DFT results

| Crystal | Space group | Case | Theory | Remark | Result | experiment |
|---|---|---|---|---|---|---|
| Mn3SeO6 | R3 | on the lattice of Mn3WO6 | DFT (PBEsol) | - | net magnetic moment 0.7 μB/atom | - |
| SbMnO₃ | P6₃/mmc | - | DFT (PBEsol) | - | volume 13 Å³/atom | - |
| K3Cr2F9 | P63/mmc | - | PBE+U | - | largest spin moment on one atom 2.890 μB | - |
| Ti₆ZnSn | P-6m2 | +1% (11-20) biaxial strain, out-of-plane dimension fixed | DFT (PBEsol) | - | calculated band gap 0.0 eV | - |
| GeSi₅ | Imm2 | shear strain of +1.2% between the [100] and [001] directions | DFT (PBE) | doubtful | mean electron effective mass 0.27 m_e | - |
| CoFe₂Ni | P4/mmm | in the CoPd₂Ni lattice | DFT (PBE) | - | density of states within about 0.2 eV of the Fermi level 1.202 states/eV per atom; spin polarisation near the Fermi level -72.38 %; largest spin moment on one atom 2.841 μB | - |
| TiSn₂S₆ | P-3m1 | - | HSE06 hybrid DFT | - | calculated band gap 1.2 eV | - |
| Sr2AgO4 | I4/mmm | +1.5% uniaxial strain along [100], other dimensions held | PET-OMat-S (machine-learned potential) | - | energy relative to the unstrained cell 1.979 meV/atom; uniaxial stress, positive in tension 2.717 GPa | - |
| MgGeO₃ | P4mm | - | B3LYP | - | calculated band gap 3.4 eV | MgGeO3 (Pbca): optical gap = 5.68 eV (polycrystal, 295 K, diffuse reflectance) |
| SiGe | Pmma | - | PET-OMAD-S (machine-learned potential) | - | volume 21 Å³/atom | - |
| Ba₂ZrTiO₆ | P4/mmm | under uniaxial strain of +1.5% in the [001] direction | DFT-LDA | - | energy relative to the unstrained cell 2.342 meV/atom | - |
| InAlN₂ | P3m1 | - | DFT-LDA | - | calculated smallest direct gap 1.166 eV | Al0.5In0.5N (alloy, wurtzite, P63mc): optical gap = 2.56 eV (film, sputtered on sapphire, degenerate n-type 10^20-10^21 cm-3, Burstein-Moss shifted) |
| NiCu2Zn | P4/mmm | - | DFT-LDA | - | volume 11 Å³/atom | volume = 12.01 Å³/atom (diffraction) |
| Ge₃Si₃N₈ | Pm | (100) plane strained biaxially by -1.5% | DFT (PBE) | - | lattice constant a 7.908 Å; lattice constant b 2.969 Å; lattice constant c 7.779 Å; density 4.309 g/cm³; mean distance to the nearest neighbour 1.762 Å; shortest distance from Ge to its first shell of neighbours 1.810 Å | - |
| TiSiC₂ | P-4m2 | - | DFT (PBEsol) | - | mean electron effective mass 0.50 m_e | - |
| CoPtAl₂ | P4/mmm | - | PET-OMat-S (machine-learned potential) | - | shear modulus (Hill average) 44.48 GPa; Young's modulus (Hill average) 123.0 GPa; elastic constant C11 184.2 GPa; elastic constant C12 169.3 GPa; elastic constant C13 163.9 GPa; elastic constant C33 210.9 GPa | - |
| TiCl₂ | - | two-dimensional crystal | r2SCAN meta-GGA | - | work function 4.1 eV | - |
| Pt₅Al₃ | Pbam | - | r²SCAN+rVV10 | - | density of states within about 0.4 eV of the Fermi level 0.260 states/eV per atom | - |
| K₆OBr₄ | R-3c | - | DFT (PBEsol) | - | formation energy -1.7 eV/atom | - |
| GaB3P4 | Cm | - | r2SCAN meta-GGA | - | density 3.455 g/cm³; mean distance to the nearest neighbour 2.007 Å; lattice constant a 11.17 Å; lattice constant b 3.349 Å; lattice constant c 5.889 Å; β of the conventional cell 99.58 ° | - |
| Co₃Pt₂Pd | P4/mmm | - | EAM (force field) | - | lowest optical phonon at the zone centre (negative if imaginary) 67.61 cm⁻¹ | - |
| NaF | P6₃/mmc | - | DFT-LDA | - | volume 14 Å³/atom | NaF (Fm-3m): volume = 12.44 Å³/atom (303 K, diffraction) |
| GaB₃N₃As | Cm | pressurized to 4 GPa | DFT-LDA | - | mean electron effective mass 0.63 m_e | - |
| Rb₂CdSe₂O₆ | R-3m | - | DFT-LDA | - | volume 16 Å³/atom | volume = 17.07 Å³/atom (298 K, diffraction) |
| Pb₂SSe | Pmmn | - | LDA (VWN) | - | calculated smallest direct gap 0.330 eV | PbS0.5Se0.5 (alloy, Fm-3m): band gap = 0.33 eV (300 K) |
| PbSiCSn | R3m | - | rev-vdW-DF2 | - | volume 21 Å³/atom | - |
| Cu₂InGaO₄ | Imm2 | - | SCAN | doubtful: it includes the strain energy of another functional's geometry | formation energy -1.4 eV/atom | - |
| MnCr2O4 | F-43m | - | DFT (PBEsol) | - | density 5.055 g/cm³; mean distance to the nearest neighbour 1.989 Å; lattice constant a 8.368 Å; mean distance from the Cr site to its 6 nearest neighbours 1.988 Å | MnCr2O4 (spinel, Fd-3m): density = 4.9 g/cm³ (X-ray density) |
| Hf₂Ni₃Si₄ | Cmce | - | DFT (PBE) | - | lattice constant a 5.183 Å; lattice constant b 13.66 Å; lattice constant c 6.873 Å | - |
| PtNi₃SiGe₃ | Pm | (001) plane strained biaxially by -1.6% | PET-OMat-S (machine-learned potential) | - | volume 14 Å³/atom | - |
| Sr₂GaTaO₆ | C2/m | - | WC | - | calculated smallest direct gap 4.046 eV | - |
| double perovskite CrMn₂SbO₆ | - | - | PBE+U | - | volume 11 Å³/atom | volume = 10.63 Å³/atom (300 K, diffraction) |